Computed values

With DFT (PBEsol), we obtain for CrFe3O6 (R3) (-1% biaxial strain in the (0001) plane) a magnetic moment per atom of 0.20 μB/atom. With DFT (PBEsol), we obtain for Cl4CuFe (Cmmm, no. 65) a magnetic moment per atom of 0.74 μB/atom. With r2SCAN meta-GGA, we obtain for AgAs2O7V (P-1, no. 2) a magnetic moment per atom of 0.18 μB/atom. Calculations on GdLaO3 (P3m1, no. 156) (-2% (0001) biaxial strain) with DFT (PBE) yield a magnetic moment per atom of 1.40 μB/atom. Calculations on LiMnO4Rh (Imma, no. 74) (-1% [100] uniaxial strain) with PBE+U yield a magnetic moment per atom of 0.43 μB/atom. Calculations on B2FePd3 (Fmm2, no. 42) with DFT-LDA (remark: not the ground state) yield a magnetic moment per atom of 0.42 μB/atom. Calculations on Co10CuNi (P3m1, no. 156) with r2SCAN meta-GGA yield a magnetic moment per atom of 1.53 μB/atom. Calculations on MnAl (Pm-3m) (on the lattice of MnZn) with r2SCAN meta-GGA yield a magnetic moment per atom of 0.00 μB/atom. Calculations on Sr2ZrVO6 (P4/mmm) with optB86b-vdW+U yield a magnetic moment per atom of 0.10 μB/atom. Calculations on Li2Ni2O6Te (C2/m, no. 12) with PBE+U yield a magnetic moment per atom of 0.00 μB/atom. Calculations on NdPd2Si2 (I4/mmm) (+1.6% biaxial strain in the (001) plane) with WC yield a magnetic moment per atom of 0.67 μB/atom. With DFT (PBE), we obtain for Fe3Pt3ScTa (P-4m2, no. 115) (+1% (001) biaxial strain) a magnetic moment per atom of 0.71 μB/atom. With rev-vdW-DF2, we obtain for BiMnS3 (C2/m, no. 12) (+1.5% (010) biaxial strain) a magnetic moment per atom of 0.00 μB/atom. With DFT-LDA, we obtain for CrN2Ti (P4/mmm, no. 123) (ε_biax = +2.4% in the (110) plane, all other strains zero) a magnetic moment per atom of 0.59 μB/atom. With DFT (PBEsol), we obtain for CoMnRh6 (P-6m2, no. 187) a magnetic moment per atom of 0.06 μB/atom. With PBE+U, we obtain for CaNiO6Si2 (C2/c, no. 15) (-1% [001] uniaxial strain) a magnetic moment per atom of 0.20 μB/atom. With DFT (PBEsol), we obtain for As2Cd2Eu (P-3m1, no. 164) a magnetic moment per atom of 1.40 μB/atom. In experiments on As2Cd2Eu (P-3m1), the saturation moment per atom is 1.42 μB (trigonal layered, in a saturating field, 2 K, SQUID magnetisation). Calculations on hexagonal Cl3Gd (+2% [0001] uniaxial strain) with DFT (PBEsol) yield a magnetic moment per atom of 1.75 μB/atom. In experiments on unstrained Cl3Gd (P63/m), the saturation moment per atom is 1.75 μB. Calculations on Al2Mn2PbSi (P4mm, no. 99) (ferromagnetic configuration) with rSCAN yield a magnetic moment per atom of 0.71 μB/atom. With DFT-LDA, we obtain for cobalt blue (Al2CoO4) (-1.2% [110] uniaxial strain) a magnetic moment per atom of 0.00 μB/atom. With r2SCAN meta-GGA, we obtain for Fe2Cr3CoO8 (Cm) a magnetic moment per atom of 0.03 μB/atom. Calculations on AgCu2F3 (P-3m1, no. 164) with r2SCAN meta-GGA yield a magnetic moment per atom of 0.06 μB/atom. With DFT (PBEsol), we obtain for infinite-layer SrFeO2 (P4/mmm) a magnetic moment per atom of 0.80 μB/atom. With DFT (PBE), we obtain for Fe3Y (R-3m, no. 166) (ε_biax = -2.4% in the (0001) plane, all other strains zero) a magnetic moment per atom of 1.26 μB/atom. Measurements on Fe3Y (R-3m) find a net moment of 1.33 μB/atom (at 2 K, by SQUID magnetometry, on a polycrystal).